Relaxed structures from a DFT study of Rh on Ce's site in CeO2 (Fm-3m)

They can include metastable forms and reference structures, such as a clean host or a free molecule. Learned potentials proposed many of the starting structures, and made any amorphous part.

A periodic cell (Ce19O40Rh, charge +3, net moment 2 μB), relaxed in HSE06 with forces of up to 0.16 eV/Å left:
60
Lattice="-2.7188 5.4377 8.1565 8.1565 5.4377 2.7188 -8.1565 5.4377 -2.7188" pbc="T T T"
O -6.726 6.913 -1.529
O -4.116 4.052 -1.37
Ce -2.713 2.734 -0.107
Ce -5.377 5.422 0.015
Ce -2.768 8.118 -0.037
Rh -0.112 10.373 0.208
O -6.802 6.773 1.237
O -1.262 9.226 1.245
O 1.399 4.189 1.331
O -4.085 6.81 1.298
O 1.356 6.908 1.329
O -4.043 9.538 1.331
O -1.338 3.841 1.357
O -4.072 4.122 1.368
O 1.248 9.681 1.434
O -1.343 6.604 1.49
Ce 0.005 2.742 2.71
Ce -2.722 5.398 2.736
Ce 2.768 5.46 2.68
Ce -5.438 8.15 2.662
Ce -2.732 10.874 2.679
Ce 0.032 8.079 2.809
O 7.033 6.279 3.868
O -4.043 6.804 3.946
O 1.372 4.051 4.046
O -4.128 9.532 4.048
O -6.871 9.564 4.045
O -1.385 9.561 3.979
O -1.399 12.29 3.959
O -1.308 4.091 4.122
O 1.44 6.737 4.054
O 4.211 6.837 4.057
O 1.37 9.455 4.088
O -4.134 12.233 4.073
O -9.733 9.514 4.294
O -1.294 6.837 4.372
Ce 0.098 5.393 5.377
Ce 2.754 8.182 5.43
Ce -2.83 8.292 5.357
Ce -5.474 10.931 5.416
Ce 0.006 10.884 5.38
Ce -2.733 13.604 5.423
O -4.223 7.116 6.544
O 1.241 6.87 6.744
O -1.332 9.42 6.731
O -1.342 12.202 6.729
O 1.37 12.303 6.733
O 4.11 9.506 6.846
O 1.396 9.608 6.761
O -4.09 9.727 6.792
O -6.769 12.225 6.76
O -4.061 12.408 6.813
O -1.638 6.543 8.014
Ce 0.121 8.326 8.126
Ce 2.753 10.995 8.116
Ce -0.012 13.591 8.133
Ce -2.699 10.897 8.158
O 1.407 9.515 9.474
O 1.315 12.226 9.477
O 4.085 9.822 9.646

A periodic cell (Ce19O40Rh, charge +2, net moment 3 μB), relaxed in HSE06 with forces of up to 0.16 eV/Å left:
60
Lattice="-2.7188 5.4377 8.1565 8.1565 5.4377 2.7188 -8.1565 5.4377 -2.7188" pbc="T T T"
O -4.262 4.047 -1.303
O -4.159 6.77 -1.315
Rh 0.034 0.397 0.044
Ce -2.78 2.768 -0.012
Ce -0.008 5.43 0.003
Ce -5.463 5.456 0.021
Ce -2.775 8.091 0.113
O 1.021 10.029 1.016
O 1.201 1.629 1.184
O -1.351 3.865 1.309
O -6.802 6.747 1.291
O 1.349 7.043 1.344
O -4.204 9.565 1.332
O -4.103 4.128 1.442
O 1.444 4.274 1.379
O -1.367 6.56 1.389
O -4.101 6.82 1.401
O -1.642 9.145 1.623
Ce -0.007 2.744 2.718
Ce 2.73 5.501 2.721
Ce -5.456 8.177 2.719
Ce -2.765 10.77 2.736
Ce -2.745 5.399 2.77
Ce -0.103 8.086 2.758
O -9.265 9.151 3.805
O 1.354 9.458 3.919
O -1.392 4.115 3.975
O -1.376 12.267 4.032
O 1.299 4.015 4.096
O 6.882 6.405 4.052
O 1.387 6.734 4.087
O -4.113 6.752 4.144
O -1.37 6.83 4.133
O 4.116 6.859 4.062
O -4.05 9.449 4.066
O -6.707 9.579 4.108
O -4.117 12.169 4.066
O -1.358 9.555 4.176
Ce 0.018 5.347 5.418
Ce 2.712 8.131 5.434
Ce -0.008 10.838 5.385
Ce -5.47 10.938 5.435
Ce -2.64 13.507 5.388
Ce -2.738 8.173 5.451
O 1.359 9.584 6.721
O 1.319 6.875 6.807
O -1.383 9.306 6.846
O -4.169 9.717 6.774
O -1.386 12.003 6.769
O 1.342 12.269 6.76
O -4.1 12.498 6.818
O -1.41 6.419 6.872
O -3.931 7.057 6.984
O 4.055 9.47 6.989
Ce 2.672 10.919 8.099
Ce -0.001 13.567 8.062
Ce 0.053 8.209 8.159
O 1.558 9.489 9.458
O 1.403 12.214 9.466
O 4.551 10.044 10

A periodic cell (Ce19O40Rh, charge +1), relaxed in HSE06 with forces of up to 0.15 eV/Å left:
60
Lattice="-2.7188 5.4377 8.1565 8.1565 5.4377 2.7188 -8.1565 5.4377 -2.7188" pbc="T T T"
O -6.913 6.692 -1.473
O -4.132 4.07 -1.352
O -4.132 6.806 -1.353
Ce -2.708 2.686 0.011
Ce -5.459 5.438 -0.03
Ce -0.015 5.438 0
Ce -2.708 8.19 0.011
O 1.243 9.62 1.244
O 1.366 4.056 1.347
O -6.802 6.799 1.308
O 1.366 6.82 1.348
O -1.257 9.623 1.254
O -4.079 4.076 1.382
O -1.363 4.054 1.38
O -4.079 6.8 1.382
O -1.363 6.821 1.379
O -4.041 9.516 1.368
Ce -0.002 2.689 2.694
Ce -2.745 5.439 2.73
Ce 2.716 5.438 2.73
Rh 8.145 5.439 2.719
Ce -5.45 8.156 2.719
Ce -0.002 8.187 2.694
Ce -2.701 10.876 2.71
O 6.9 6.69 3.973
O -1.38 9.508 4.037
O 1.354 9.515 4.026
O -1.38 12.245 4.038
O -1.366 4.07 4.118
O 1.37 4.075 4.066
O -4.1 6.799 4.131
O -1.366 6.805 4.119
O 1.371 6.801 4.065
O 4.115 6.799 4.088
O -6.861 9.515 4.07
O -4.115 9.515 4.09
O -4.116 12.236 4.09
O -9.642 9.621 4.181
Ce -0.043 5.439 5.445
Ce 2.706 8.159 5.438
Ce -5.462 10.876 5.427
Ce -0.002 10.875 5.426
Ce -2.743 8.126 5.463
Ce -2.744 13.625 5.462
O 1.296 6.799 6.789
O -4.113 9.492 6.807
O -1.384 9.494 6.777
O 1.334 9.516 6.773
O 4.056 9.515 6.85
O 1.334 12.236 6.773
O -4.113 12.259 6.809
O -1.384 12.258 6.776
O -3.986 6.691 6.914
O -1.486 6.692 6.901
Ce -0.037 8.128 8.145
Ce -0.036 13.623 8.145
Ce 2.714 10.876 8.19
O 1.386 9.508 9.51
O 1.386 12.243 9.51
O 4.171 9.624 9.632

A periodic cell (Ce19O40Rh, net moment 1 μB), relaxed in HSE06 with forces of up to 0.10 eV/Å left:
60
Lattice="-2.7188 5.4377 8.1565 8.1565 5.4377 2.7188 -8.1565 5.4377 -2.7188" pbc="T T T"
O -6.878 6.73 -1.604
O -4.208 4.061 -1.344
O -4.129 6.783 -1.337
Ce -5.469 5.427 -0.054
Ce -2.674 2.645 0.011
Ce -2.733 8.142 0.047
O 1.075 9.622 1.235
O -1.328 6.608 1.308
O -6.775 6.787 1.262
O 1.422 6.844 1.346
O -4.186 9.534 1.325
O -1.338 3.888 1.369
O -4.043 4.073 1.403
O 1.397 4.066 1.381
O -4.071 6.8 1.403
O -1.632 9.194 1.634
Ce 0.014 2.663 2.684
Ce -2.73 5.415 2.729
Ce 2.72 5.416 2.724
Ce -5.452 8.167 2.721
Ce -0.031 8.152 2.705
Ce -2.709 10.821 2.734
O 6.898 6.47 3.975
O -1.384 6.794 3.983
O 1.401 9.507 3.99
O -1.337 12.25 4.03
O -1.382 4.077 4.103
O 1.323 4.05 4.071
O -4.103 6.797 4.141
O 1.389 6.781 4.087
O 4.14 6.805 4.079
O -6.826 9.52 4.078
O -4.083 9.524 4.06
O -9.579 9.789 4.147
O -4.049 12.25 4.083
O -1.312 9.534 4.19
Ce 0 5.483 5.419
Ce 2.744 8.149 5.43
Ce -2.68 8.158 5.449
Ce -5.428 10.906 5.426
Ce 0.021 10.896 5.424
Ce -2.715 13.65 5.466
O -1.145 7.044 6.584
O 1.359 9.523 6.734
O 1.454 6.795 6.819
O -4.138 9.499 6.801
O -1.38 9.665 6.848
O -4.101 12.277 6.773
O 1.335 12.254 6.762
O -1.367 12.389 6.771
O -3.828 6.731 6.89
O 4.063 9.52 6.909
Rh -2.699 5.457 8.137
Ce 0.021 8.168 8.108
Ce -0.04 13.67 8.133
Ce -2.713 10.873 8.152
Ce 2.757 10.897 8.206
O 1.436 9.521 9.479
O 1.482 12.245 9.503
O 4.197 9.622 9.798

A periodic cell (Ce19O40Rh, charge -1), relaxed in HSE06 with forces of up to 0.19 eV/Å left:
60
Lattice="-2.7188 5.4377 8.1565 8.1565 5.4377 2.7188 -8.1565 5.4377 -2.7188" pbc="T T T"
Rh -8.156 5.438 -2.717
O -6.861 6.743 -1.613
O -4.212 4.07 -1.352
O -4.123 6.789 -1.331
Ce -5.488 5.423 -0.061
Ce -2.657 2.631 0.018
Ce 0.001 5.438 0
Ce -2.725 8.147 0.041
O -1.33 6.605 1.291
O -6.782 6.784 1.256
O -4.206 9.535 1.323
O 1.097 9.568 1.284
O -1.341 3.893 1.364
O -4.046 4.066 1.397
O 1.384 4.06 1.394
O -4.082 6.795 1.401
O 1.423 6.822 1.36
O -1.682 9.153 1.683
Ce 0.003 2.652 2.675
Ce -2.732 5.416 2.719
Ce 2.707 5.41 2.726
Ce -5.46 8.163 2.718
Ce -0.036 8.156 2.708
Ce -2.705 10.835 2.735
O 6.844 6.501 4.025
O -1.409 6.775 3.954
O 1.397 9.51 4.023
O -1.392 4.069 4.096
O 1.311 4.052 4.08
O -4.114 6.805 4.134
O 1.371 6.787 4.096
O 4.106 6.802 4.077
O -6.823 9.513 4.081
O -4.087 9.527 4.062
O -9.561 9.814 4.133
O -1.325 12.246 4.061
O -4.028 12.264 4.077
O -1.307 9.54 4.205
Ce -0.012 5.479 5.423
Ce -2.681 8.159 5.45
Ce 2.743 8.151 5.44
Ce -5.423 10.904 5.431
Ce 0.015 10.899 5.439
Ce -2.719 13.663 5.484
O -1.035 7.162 6.475
O 1.489 6.779 6.835
O -4.14 9.492 6.798
O 1.365 9.519 6.756
O 1.33 12.248 6.762
O -4.101 12.255 6.764
O -1.376 12.421 6.794
O -3.813 6.745 6.873
O 4.065 9.532 6.903
O -1.387 9.709 6.867
Ce 0.009 8.168 8.117
Ce -0.06 13.683 8.139
Ce 2.769 10.893 8.22
O 1.407 9.525 9.489
O 1.493 12.245 9.51
O 4.145 9.572 9.772

A periodic cell (Ce19O40Rh, charge -2, net moment 1 μB), relaxed in HSE06 with forces of up to 0.12 eV/Å left:
60
Lattice="-2.7188 5.4377 8.1565 8.1565 5.4377 2.7188 -8.1565 5.4377 -2.7188" pbc="T T T"
O -6.659 6.936 -1.212
Ce -2.754 2.764 -0.025
Ce -5.48 5.44 -0.031
Ce -0.01 5.438 -0.004
Ce -2.75 8.122 0.004
O -4.09 4.074 1.348
O -1.379 4.06 1.334
O -4.092 6.806 1.348
O -1.385 6.767 1.33
O 1.326 4.112 1.363
O 4.031 4.077 1.369
O -6.811 6.79 1.416
O 1.329 6.766 1.355
O 4.041 6.815 1.364
O -1.381 9.437 1.437
O -4.109 9.511 1.373
O 1.514 9.38 1.507
Ce 0.05 2.709 2.701
Ce -2.716 5.436 2.706
Ce 2.714 5.44 2.716
Rh 6.972 5.421 2.726
Ce -5.44 8.158 2.73
Ce 0.042 8.166 2.706
Ce -2.739 10.858 2.749
O -9.372 9.385 3.925
O -1.374 4.084 4.017
O -1.379 6.782 4.022
O 1.356 4.064 4.075
O -4.096 6.791 4.059
O 1.356 6.804 4.078
O 4.042 6.804 4.089
O 6.736 6.805 4.094
O -6.736 9.531 4.083
O -4.045 9.518 4.069
O -1.347 9.517 4.116
O 1.347 9.522 4.137
O -4.034 12.233 4.069
O -1.343 12.235 4.083
Ce 2.719 8.155 5.448
Ce -5.404 10.883 5.435
Ce -2.652 13.614 5.44
Ce -0.023 5.441 5.464
Ce -2.662 8.129 5.456
Ce -0.005 10.873 5.453
O -1.189 6.934 6.645
O -4.102 6.853 6.739
O 1.437 6.794 6.809
O -6.742 9.54 6.782
O -4.063 9.528 6.788
O -1.367 9.545 6.823
O 1.359 9.526 6.818
O 4.071 9.517 6.792
O -6.744 12.226 6.788
O -1.367 12.211 6.804
O 1.354 12.239 6.816
O -4.059 12.255 6.785
Ce 2.679 10.894 8.126
Ce -0.032 8.12 8.163
Ce -0.038 13.642 8.16
O 4.013 9.5 9.493

A periodic cell (Ce19O40Rh, charge -3), relaxed in HSE06:
60
Lattice="-2.7188 5.4377 8.1565 8.1565 5.4377 2.7188 -8.1565 5.4377 -2.7188" pbc="T T T"
O -6.643 6.93 -1.21
Ce -2.729 2.711 -0.01
Ce -5.46 5.438 -0.033
Ce -0.008 5.438 -0.001
Ce -2.729 8.166 -0.009
O -4.086 4.072 1.343
O -1.375 4.088 1.332
O -4.086 6.804 1.343
O -1.375 6.788 1.331
O 1.324 4.108 1.361
O 4.013 4.065 1.365
O -6.802 6.787 1.419
O 1.323 6.767 1.361
O 4.013 6.812 1.365
O -4.135 9.508 1.377
O -1.403 9.452 1.431
O 1.514 9.383 1.509
Ce 0.037 2.706 2.701
Ce -2.718 5.438 2.695
Ce 2.718 5.438 2.718
Rh 6.797 5.438 2.719
Ce -5.435 8.154 2.73
Ce 0.037 8.17 2.702
Ce -2.721 10.876 2.711
O -9.356 9.386 3.927
O -1.38 4.092 4.019
O -1.379 6.786 4.019
O 1.346 4.069 4.078
O -4.081 6.792 4.052
O 1.346 6.807 4.078
O 4.021 6.806 4.096
O 6.753 6.863 4.149
O -6.725 9.528 4.084
O -4.036 9.514 4.071
O -1.333 9.517 4.109
O 1.354 9.527 4.138
O -4.036 12.239 4.07
O -1.332 12.235 4.109
Ce -2.663 8.136 5.448
Ce 2.721 8.16 5.449
Ce -5.394 10.876 5.438
Ce -2.663 13.616 5.449
Ce -0.022 5.438 5.46
Ce 0.004 10.876 5.463
O -1.2 6.927 6.646
O -4.126 6.86 6.724
O 1.432 6.785 6.804
O -6.733 9.532 6.778
O -4.048 9.521 6.787
O -1.358 9.543 6.819
O 1.363 9.513 6.821
O 4.075 9.522 6.771
O -6.733 12.22 6.778
O -4.048 12.231 6.787
O -1.358 12.209 6.819
O 1.363 12.238 6.821
Ce -0.028 8.114 8.163
Ce 2.702 10.876 8.174
Ce -0.028 13.637 8.163
O 4.03 9.454 9.443

A periodic cell (Ce19O40Rh, charge +5), relaxed in HSE06 with forces of up to 0.12 eV/Å left:
60
Lattice="-2.7188 5.4377 8.1565 8.1565 5.4377 2.7188 -8.1565 5.4377 -2.7188" pbc="T T T"
O -4.077 6.781 -1.359
O -4.122 4.032 -1.322
O -6.812 6.792 -1.29
Ce -2.719 2.712 -0.032
Ce -2.805 8.018 -0.039
Ce -5.379 5.378 0.077
O 0.071 9.557 1.015
O 1.345 4.092 1.307
O -4.104 6.738 1.322
O 1.422 6.742 1.335
O -6.816 6.776 1.313
O -3.888 9.479 1.338
O 1.421 9.455 1.331
O -1.363 3.967 1.355
O -4.063 4.068 1.399
O -1.369 6.822 1.461
Ce -2.72 5.413 2.737
Ce 2.77 5.419 2.681
Ce -5.44 8.122 2.675
Ce -2.834 10.954 2.739
Ce 0.003 2.789 2.761
Ce 0.063 7.995 2.844
O 6.723 6.325 3.683
O -1.425 9.516 3.827
O 1.425 4.049 4.043
O -4.085 6.837 3.964
O -9.888 9.956 3.992
O -1.423 12.278 3.975
O -1.293 4.072 4.076
O 1.401 6.734 4.065
O 4.082 6.822 4.079
O -6.914 9.466 4.068
O 1.343 9.469 4.085
O -4.172 9.561 4.058
O -4.165 12.258 4.098
O -1.312 6.821 4.307
Ce -2.798 8.297 5.269
Ce -0.01 10.884 5.348
Ce 0.073 5.371 5.396
Ce 2.708 8.153 5.447
Ce -2.757 13.598 5.437
Ce -5.513 10.867 5.454
O -3.828 6.721 6.578
O -1.358 9.476 6.664
O 1.36 12.198 6.746
O -1.357 12.324 6.737
O 1.178 6.801 6.783
O -4.127 9.504 6.773
O 1.387 9.536 6.775
O -4.087 12.224 6.817
O 4.118 9.528 6.863
Ce -2.718 10.858 8.139
Ce 2.718 10.883 8.074
Ce 0.077 13.473 8.132
O -1.68 6.691 8.235
Ce 0.087 8.297 8.153
O 1.314 9.503 9.476
O 1.454 12.223 9.465
O 3.902 9.565 9.707
Rh 5.084 10.859 10.506

A periodic cell (Ce19O40Rh, charge +7, net moment 4 μB), relaxed in HSE06 with forces of up to 0.22 eV/Å left:
60
Lattice="-2.7188 5.4377 8.1565 8.1565 5.4377 2.7188 -8.1565 5.4377 -2.7188" pbc="T T T"
O -6.844 6.804 -1.456
O -4.179 4.028 -1.298
O -4.116 6.791 -1.322
Ce -2.742 2.743 -0.038
Ce -2.813 8.012 -0.035
Ce -5.311 5.383 0.164
O 0.004 9.551 1.021
O 1.365 4.09 1.33
O -6.801 6.782 1.256
O -3.901 9.476 1.34
O 1.253 9.462 1.325
O -1.348 3.943 1.388
O -4.045 4.086 1.4
O -4.079 6.732 1.352
O 1.442 6.775 1.355
O -1.346 6.817 1.481
Ce 2.786 5.427 2.678
Ce -5.422 8.137 2.678
Ce 0.002 2.856 2.834
Ce -2.694 5.415 2.772
Ce -2.864 10.935 2.761
Ce 0.042 7.935 2.921
O 6.714 6.185 3.602
O -1.415 9.511 3.837
O -4.069 6.846 3.966
O -9.924 10.012 4.014
O -1.426 12.275 3.958
O -1.274 4.073 4.122
O 1.427 4.069 4.075
O 1.413 6.721 4.105
O 4.109 6.834 4.077
O -6.908 9.465 4.096
O 1.367 9.464 4.057
O -4.169 9.569 4.066
O -4.166 12.248 4.109
O -1.3 6.813 4.337
Ce -2.796 8.319 5.28
Ce -0.018 10.886 5.317
Ce 0.114 5.382 5.435
Ce 2.729 8.152 5.446
Ce -2.775 13.552 5.415
Ce -5.526 10.873 5.482
O -3.854 6.732 6.549
O -1.354 9.48 6.679
O 1.397 9.553 6.742
O 1.36 12.207 6.719
O -1.355 12.327 6.734
O 1.193 6.815 6.812
O -4.153 9.503 6.794
O 4.132 9.517 6.838
O -4.101 12.217 6.828
Ce 2.736 10.889 8.028
Ce 0.142 8.375 8.127
Ce 0.127 13.415 8.116
O -1.661 6.662 8.164
Ce -2.712 10.862 8.158
O 1.474 12.229 9.443
O 1.338 9.528 9.461
O 3.888 9.527 9.628
Rh 5.013 10.837 10.418

A periodic cell (Ce19O40Rh, charge +6, net moment 1 μB), relaxed in HSE06 with forces of up to 0.13 eV/Å left:
60
Lattice="-2.7188 5.4377 8.1565 8.1565 5.4377 2.7188 -8.1565 5.4377 -2.7188" pbc="T T T"
O -6.807 6.776 -1.47
O -4.178 4.036 -1.31
O -4.102 6.792 -1.327
Ce -2.707 2.704 -0.044
Ce -2.806 8.018 -0.04
Ce -5.303 5.365 0.156
O 0.008 9.549 0.998
O -6.798 6.768 1.245
O 1.364 4.073 1.328
O -4.076 6.73 1.343
O -3.9 9.478 1.336
O 1.262 9.482 1.328
O -1.34 3.967 1.362
O -4.044 4.075 1.411
O 1.426 6.771 1.36
O -1.351 6.828 1.479
Ce 2.77 5.426 2.684
Ce -5.428 8.142 2.673
Ce -2.84 10.959 2.745
Ce -0.006 2.829 2.802
Ce -2.696 5.412 2.758
Ce 0.038 7.937 2.922
O 6.703 6.33 3.663
O -1.406 9.516 3.825
O -4.079 6.848 3.956
O -9.835 9.898 3.988
O -1.408 12.276 3.98
O 1.413 4.046 4.068
O -1.285 4.067 4.068
O 1.393 6.713 4.105
O 4.076 6.824 4.075
O -6.884 9.46 4.095
O 1.37 9.454 4.064
O -4.161 9.574 4.059
O -4.164 12.262 4.105
O -1.321 6.804 4.338
Ce -2.815 8.298 5.287
Ce -0.018 10.884 5.322
Ce 0.054 5.346 5.45
Ce 2.726 8.141 5.454
Ce -5.512 10.879 5.468
Ce -2.744 13.607 5.453
O -3.884 6.764 6.563
O -1.349 9.466 6.676
O 1.353 12.214 6.717
O -1.348 12.297 6.748
O 1.175 6.81 6.814
O -4.145 9.518 6.779
O 1.4 9.552 6.75
O -4.09 12.226 6.835
O 4.135 9.535 6.858
Ce 0.141 8.362 8.125
Ce -2.716 10.86 8.149
Ce 2.741 10.908 8.05
Ce 0.102 13.444 8.105
O -1.705 6.667 8.167
O 1.454 12.232 9.446
O 1.335 9.529 9.464
O 3.898 9.541 9.655
Rh 5.023 10.834 10.476

A periodic cell (Ce19O40Rh, charge +7, net moment 2 μB), relaxed in DD-RSH-CAM with forces of up to 0.14 eV/Å left:
60
Lattice="-2.7188 5.4377 8.1565 8.1565 5.4377 2.7188 -8.1565 5.4377 -2.7188" pbc="T T T"
O -6.848 6.808 -1.443
O -4.174 4.024 -1.291
O -4.114 6.789 -1.317
Ce -2.82 8.012 -0.053
Ce -2.742 2.754 -0.034
Ce 0.007 5.423 0.004
Ce -5.305 5.383 0.182
O 0.023 9.522 0.985
O 1.364 4.096 1.337
O -6.8 6.792 1.267
O -3.903 9.47 1.345
O 1.254 9.474 1.301
O -1.347 3.939 1.382
O -4.044 4.087 1.407
O -4.083 6.731 1.355
O 1.445 6.775 1.366
O -1.346 6.81 1.469
Ce 2.791 5.432 2.673
Ce -5.414 8.123 2.683
Ce -2.692 5.416 2.774
Ce -2.881 10.936 2.771
Ce 0.007 2.88 2.853
Ce 0.033 7.934 2.922
O 6.676 6.175 3.578
O -1.412 9.514 3.836
O -4.062 6.829 3.968
O -9.949 10.073 3.978
O -1.429 12.275 3.964
O -1.272 4.082 4.119
O 1.431 4.079 4.078
O 1.407 6.732 4.106
O 4.098 6.833 4.078
O -6.904 9.463 4.098
O 1.367 9.475 4.052
O -4.163 9.556 4.067
O -4.168 12.236 4.105
O -1.296 6.818 4.325
Ce -2.802 8.313 5.281
Ce -0.019 10.887 5.31
Ce 0.137 5.384 5.427
Ce 2.725 8.153 5.444
Ce -2.78 13.533 5.413
Ce -5.531 10.865 5.489
O -3.859 6.742 6.558
O -1.354 9.477 6.68
O 1.398 9.55 6.744
O 1.373 12.197 6.724
O -1.348 12.331 6.744
O 1.189 6.816 6.814
O -4.154 9.508 6.787
O 4.131 9.504 6.838
O -4.1 12.215 6.811
Ce 2.756 10.878 8.036
Ce 0.141 8.386 8.12
Ce 0.157 13.386 8.12
O -1.689 6.69 8.194
O 1.476 12.221 9.444
O 1.335 9.523 9.46
O 3.896 9.516 9.628
Rh 5.013 10.841 10.423

A periodic cell (Ce19O40Rh, charge +6, net moment 3 μB), relaxed in DD-RSH-CAM:
60
Lattice="-2.7188 5.4377 8.1565 8.1565 5.4377 2.7188 -8.1565 5.4377 -2.7188" pbc="T T T"
O -6.831 6.825 -1.427
O -4.109 4.04 -1.297
O -4.116 6.795 -1.333
Ce -2.729 2.739 -0.04
Ce -2.825 7.996 -0.036
Ce -5.36 5.347 0.138
O 0.081 9.453 0.975
O 1.358 4.077 1.337
O -6.82 6.801 1.267
O -3.907 9.467 1.348
O 1.442 9.467 1.317
O -1.356 3.94 1.371
O -4.067 4.071 1.397
O -4.11 6.723 1.353
O 1.415 6.732 1.35
O -1.376 6.804 1.453
Ce 2.781 5.436 2.677
Ce -5.436 8.118 2.687
Ce -0.004 2.876 2.849
Ce -2.708 5.427 2.756
Ce 0.059 8.006 2.842
Ce -2.872 10.936 2.77
O 6.709 6.181 3.608
O -1.425 9.531 3.839
O -4.073 6.834 3.974
O -9.934 10.044 3.961
O -1.436 12.292 3.974
O -1.283 4.091 4.095
O 1.419 4.088 4.074
O 1.414 6.761 4.076
O 4.106 6.824 4.077
O -6.925 9.483 4.095
O 1.349 9.494 4.088
O -4.168 9.553 4.068
O -4.172 12.243 4.101
O -1.3 6.834 4.297
Ce -2.799 8.292 5.277
Ce -0.019 10.907 5.334
Ce 0.114 5.407 5.401
Ce 2.718 8.156 5.445
Ce -2.785 13.553 5.427
Ce -5.528 10.86 5.481
O -3.834 6.704 6.581
O -1.347 9.471 6.686
O 1.364 12.211 6.724
O -1.362 12.332 6.746
O 1.183 6.83 6.793
O -4.129 9.491 6.78
O 4.123 9.518 6.849
O 1.399 9.559 6.763
O -4.107 12.201 6.806
Ce 0.143 8.385 8.129
Ce 2.743 10.903 8.056
O -1.65 6.628 8.217
Ce -2.718 10.853 8.154
Ce 0.081 13.459 8.152
O 1.333 9.535 9.468
O 1.451 12.243 9.454
O 3.896 9.499 9.652
Rh 5.044 10.775 10.482

A periodic cell (Ce19O40Rh, charge +5, net moment 2 μB), relaxed in DD-RSH-CAM:
60
Lattice="-2.7188 5.4377 8.1565 8.1565 5.4377 2.7188 -8.1565 5.4377 -2.7188" pbc="T T T"
O -4.075 6.781 -1.359
O -4.119 4.033 -1.316
O -6.812 6.796 -1.265
Ce -2.729 2.734 -0.023
Ce -2.814 8.008 -0.049
Ce -5.388 5.381 0.08
O 0.088 9.571 1.03
O -1.36 3.966 1.347
O 1.349 4.092 1.308
O -4.111 6.738 1.327
O 1.415 6.738 1.345
O -6.818 6.787 1.32
O 1.441 9.45 1.331
O -3.899 9.476 1.336
O -4.06 4.07 1.405
O -1.372 6.82 1.448
Ce -2.72 5.412 2.741
Ce 2.77 5.423 2.676
Ce -5.44 8.11 2.677
Ce -2.853 10.957 2.738
Ce 0.013 2.811 2.765
Ce 0.056 7.997 2.847
O 6.698 6.302 3.658
O -1.424 9.522 3.82
O 1.413 4.061 4.043
O -4.08 6.825 3.968
O -9.909 9.975 3.971
O -1.429 12.286 3.979
O -1.3 4.081 4.065
O 1.391 6.742 4.068
O 4.07 6.827 4.069
O -6.912 9.455 4.076
O 1.343 9.481 4.082
O -4.164 9.551 4.056
O -4.165 12.245 4.084
O -1.309 6.825 4.3
Ce -2.797 8.303 5.262
Ce -0.008 10.889 5.345
Ce 0.079 5.363 5.392
Ce 2.702 8.148 5.444
Ce -2.748 13.582 5.428
Ce -5.516 10.862 5.454
O -3.799 6.711 6.579
O -1.359 9.471 6.665
O 1.363 12.193 6.748
O -1.346 12.321 6.745
O 1.173 6.801 6.777
O -4.132 9.507 6.766
O 1.385 9.532 6.774
O -4.08 12.228 6.798
O 4.111 9.517 6.874
Ce -2.713 10.853 8.138
Ce 2.724 10.88 8.068
Ce 0.086 13.459 8.148
Ce 0.088 8.304 8.152
O -1.663 6.686 8.255
O 1.319 9.499 9.473
O 1.457 12.226 9.46
O 3.901 9.578 9.732
Rh 5.095 10.861 10.513

A periodic cell (Ce19O40Rh, charge +4, net moment 1 μB), relaxed in DD-RSH-CAM:
60
Lattice="-2.7188 5.4377 8.1565 8.1565 5.4377 2.7188 -8.1565 5.4377 -2.7188" pbc="T T T"
O -4.115 4.036 -1.325
O -6.778 6.808 -1.245
Ce -2.798 8.039 -0.073
Ce -2.696 2.687 -0.005
Ce -5.371 5.379 0.079
O 0.101 9.597 1.038
O -1.361 3.999 1.339
O 1.33 4.096 1.297
O -4.105 6.742 1.322
O -6.815 6.773 1.325
O -3.887 9.482 1.333
O 1.454 9.453 1.347
O -4.06 4.068 1.406
O 1.417 6.741 1.352
O -1.369 6.844 1.447
Ce -0.014 2.767 2.727
Ce -2.722 5.409 2.733
Ce 2.751 5.419 2.68
Ce -5.443 8.104 2.671
Ce -2.83 10.987 2.711
Ce 0.046 8.001 2.847
O 6.663 6.436 3.774
O -1.423 9.516 3.806
O -9.888 9.918 3.94
O 1.411 4.047 4.036
O -1.304 4.075 4.034
O -4.084 6.822 3.971
O -1.416 12.278 4.004
O 1.363 6.735 4.064
O 4.016 6.826 4.066
O -6.908 9.446 4.068
O -4.172 9.544 4.055
O 1.341 9.475 4.089
O -4.172 12.245 4.074
O -1.325 6.821 4.301
Ce -2.81 8.298 5.267
Ce 0.053 5.341 5.39
Ce 2.693 8.145 5.448
Ce -0.009 10.897 5.35
Ce -5.51 10.851 5.452
Ce -2.758 13.61 5.453
O -3.799 6.722 6.603
O -1.356 9.473 6.655
O 1.365 12.19 6.749
O 1.168 6.793 6.771
O -4.125 9.499 6.763
O 1.389 9.527 6.786
O -6.775 12.222 6.788
O -4.071 12.208 6.793
O -1.342 12.319 6.761
O 4.111 9.52 6.858
Ce 0.079 8.292 8.148
Ce -2.715 10.856 8.133
Ce 2.744 10.862 8.092
Ce 0.092 13.461 8.15
O -1.648 6.74 8.261
O 1.291 9.502 9.483
O 1.467 12.217 9.463
O 3.892 9.523 9.669
Rh 5.125 10.857 10.523
